First-principles data

bismuth tantalum oxide (Bi<sub>4</sub>Ta<sub>2</sub>O<sub>11</sub>) [P-1, No. 2] was studied in HSE, where its calculated band gap equals 4.07 eV. Within HSE, gadolinium borate [C2/c, No. 15] is found to have a calculated band gap of 6.99 eV. K<sub>2</sub>GeSe<sub>3</sub> [P-1, No. 2] was studied in HSE, where its calculated band gap equals 2.70 eV. Within HSE, the Zr-Pd-In compound ZrPd<sub>15</sub>In<sub>4</sub> [P4/mmm, No. 123] is found to have a calculated band gap of 0.00 eV. magnesium pyrovanadate [C2/m, No. 12] was studied in HSE, where its calculated band gap equals 3.99 eV. the Sc-Cu-In compound Sc<sub>2</sub>Cu<sub>2</sub>In [P4/mbm, No. 127] was studied in HSE, where its calculated band gap equals 0.00 eV. LiIn3As2S2 [P-4m2] was studied in HSE, where its calculated band gap equals 1.18 eV. Within HSE, NaCaAsO4 [Pnma] is found to have a calculated band gap of 5.71 eV. indium vanadium oxide (InV<sub>2</sub>O<sub>6</sub>) [C2/m, No. 12] was studied in HSE, where its calculated band gap equals 2.51 eV. Within r²SCAN+U, magnesium manganese fluoride (Mg<sub>2</sub>MnF<sub>6</sub>) [P-31m, No. 162] is found to have a calculated band gap of 5.05 eV. Within r²SCAN, Y5Al3C4 [P4/mbm] is found to have a calculated band gap of 0.00 eV. Nowotny–Juza lithium zinc phosphide was studied in HSE, where its calculated band gap equals 1.88 eV. When it is measured, the band gap is 2.04 eV (optical measurement at room temperature). cesium calcium bromide (Cs<sub>2</sub>Ca<sub>3</sub>Br<sub>8</sub>) [C2/m, No. 12] was studied in HSE, where its calculated band gap equals 5.68 eV. Within r²SCAN, the V-Ru-Pt compound V<sub>2</sub>RuPt [Cmmm, No. 65] is found to have a calculated band gap of 0.00 eV. Within DD-r²SCANH with spin-orbit coupling, bismuth indium sulfide (BiInS<sub>3</sub>) [P2<sub>1</sub>/m, No. 11] is found to have a calculated band gap of 1.23 eV. In the lab, BiInS3 (Pnma) shows a band gap of 1.3 eV (film, 500 nm, optical absorption). HfZrSeS5 [Pm] was studied in HSE, where its calculated band gap equals 1.81 eV. Within HSE, zirconium tin telluride (ZrSnTe<sub>4</sub>) [Cmc2<sub>1</sub>, No. 36] is found to have a calculated band gap of 0.62 eV. SbO2 [Pna21] was studied in r²SCAN, where its calculated band gap equals 2.62 eV. In experiments on it, the band gap is 3.26 eV (powder, UV-vis absorption at room temperature). rubidium metaarsenite [Pbcm, No. 57] was studied in r²SCAN+rVV10, where its calculated band gap equals 4.22 eV. CeNbO4 [I41/a] was studied in r²SCAN, where its calculated band gap equals 0.76 eV. As measured, CeNbO4 (monoclinic fergusonite, C2/c) has a band gap of 3.25 eV (powder, 300 K, diffuse reflectance). Within HSE, tungsten molybdenum oxide (W<sub>4</sub>MoO<sub>12</sub>) [C2/m, No. 12] is found to have a calculated band gap of 0.00 eV. Sr<sub>2</sub>MgTeO<sub>6</sub> [C2/m, No. 12] was studied in G0W0 with spin-orbit coupling, where its calculated band gap equals 5.61 eV. lithium manganese titanium oxide (Li<sub>5</sub>Mn<sub>3</sub>Ti<sub>2</sub>O<sub>10</sub>) [P-1, No. 2] was studied in r²SCAN+U, where its calculated band gap equals 1.04 eV. Within HSE, double perovskite Ba2MnMoO6 [Fm-3m] is found to have a calculated band gap of 2.27 eV.